First-principles data

CrO2 in Pa-3 | r2SCAN | atomic volume: 8.7 Å^3/atom; vs experiment: CrO2 (P42/mnm): volume 9.50 Å³/atom (diffraction)
Pd2B in Pnnm, orthorhombic, -3.6% biaxial strain in the (100) plane | PBEsol | atomic volume: 12.1 Å^3/atom; vs experiment: unstrained Pd2B (Pnnm): volume 12.47 Å³/atom (diffraction)